crystal, symmetry, theory, result, lab value
B2EuO4, P2_1/c, r2SCAN meta-GGA, V/N 10 A^3/atom, B2EuO4 (Pbcn): volume 12.34 Å³/atom (diffraction)
NaNi2SnTe2, P6_3/mmc, r2SCAN meta-GGA, formation energy from the elements -0.3 eV per atom, -